Computed values

- KBiSTe in R3m, no. 160: LDA elastic constant C33 52.88 GPa, elastic constant C44 23.89 GPa, Poisson's ratio (Hill average) 0.260, longitudinal speed of sound in a polycrystal 3.384 km/s, transverse speed of sound in a polycrystal 1.929 km/s, elastic Debye temperature 205.2 K
- InAl3P3Sb in Pmm2, no. 25, under biaxial strain of +3% in the (001) plane, other dimensions fixed: r2SCAN calculated band gap 1.3 eV
- LuAgS2 in C2, no. 5: r2SCAN lowest optical phonon at the zone centre (negative if imaginary) 37.58 cm⁻¹, mean lattice thermal conductivity at 300 K 1.067 W/(m K), mean lattice thermal conductivity at 300 K with a single isotope of each element 1.068 W/(m K)
- La3As2Bi in P-3m1, no. 164: optB88-vdW formation energy -1.4 eV/atom
- Ba2FeSbO6 in Fm-3m, no. 225: r2SCAN-L (remark: not the ground state) net magnetic moment 0.5 μB/atom
- W2NiAl3 in R-3m, no. 166, uniaxial strain ∥ [0001]: -1.5%: EAM (force field) (remark: doubtful: it relaxed to a cell whose proportions differ from the given one's by over 8%) volume 15 Å³/atom
- Ag2VPO6 in C2/m, no. 12, under 4 GPa: r2SCAN lattice constant a 12.03 Å, lattice constant b 6.208 Å, lattice constant c 6.221 Å, density 5.629 g/cm³, mean distance to the nearest neighbour 1.706 Å, shortest distance from P to its first shell of neighbours 1.523 Å; vs measured: Ag2VPO6 (C2/m): a = 12.431, b = 6.298, c = 6.3 Å (single crystal, single-crystal X-ray diffraction, on the paper's own axes)
- Cs3TaO2S2 in Imm2, no. 44, lattice parameters set to Cs3VO2S2 values: PBEsol lowest optical phonon at the zone centre (negative if imaginary) -45.02 cm⁻¹, mean electronic relative permittivity 3.261, long-wavelength refractive index (mean over directions) 1.806
- lutetium tantalate in P2/c, no. 13: r2SCAN lowest optical phonon at the zone centre (negative if imaginary) 93.18 cm⁻¹
- CdSiN2 in I-42d, +2.4% biaxial strain in the (001) plane: r2SCAN (remark: without LO-TO splitting) highest zone-center phonon frequency 909 cm-1
- NaCd2AlS4 in I-42m, no. 121, lattice parameters set to AgCd2AlS4 values: r2SCAN (remark: without LO-TO splitting) highest zone-center phonon frequency 447 cm-1
- TiS in P63/mmc, -1.6% biaxial strain in the (10-10) plane: LDA lowest optical phonon at the zone centre (negative if imaginary) 269.2 cm⁻¹
- PbGe2Te3 in Cm, no. 8, (001) plane strained biaxially by +2%: PBEsol energy relative to the unstrained cell 4.136 meV/atom, mean in-plane stress, positive in tension 1.129 GPa
- MgPtNiAl in F-43m, no. 216: LAK volume 14 Å³/atom
- magnesium tungstate in I41/a, no. 88: HSE06 (remark: doubtful) hole mass (harmonic mean over directions) 1.704 m_e
- LiSbO2 in C2/c: r2SCAN+D4 lowest optical phonon at the zone centre (negative if imaginary) 115.3 cm⁻¹, mean electronic relative permittivity 3.881, long-wavelength refractive index (mean over directions) 1.970
- Al2PSb in Pmc21, no. 26, under 4 GPa: r2SCAN volume 23 Å³/atom
- Ti3Cu in Pm-3n, no. 223: PBEsol bulk modulus 135 GPa
- MgSi2 in R-3m: PBEsol bulk modulus 67 GPa
- HfTaPtSe6 in P3m1: HSE06 density of states within about 0.2 eV of the Fermi level 0.213 states/eV per atom
- Mg2Sn2Se3Te in Cm, no. 8, (100) plane strained biaxially by -2%: r2SCAN (remark: without LO-TO splitting) highest zone-center phonon frequency 244 cm-1
- CsKH2S2 in Pm, no. 6, under biaxial strain of +2% in the (100) plane, other dimensions fixed: r2SCAN+SOC calculated smallest direct gap 3.417 eV
- α-oxygen, under 6 GPa: r2SCAN+D3(BJ) volume 12 Å³/atom
- WAg5 in R32, no. 155: HSE06 lowest optical phonon at the zone centre (negative if imaginary) 51.01 cm⁻¹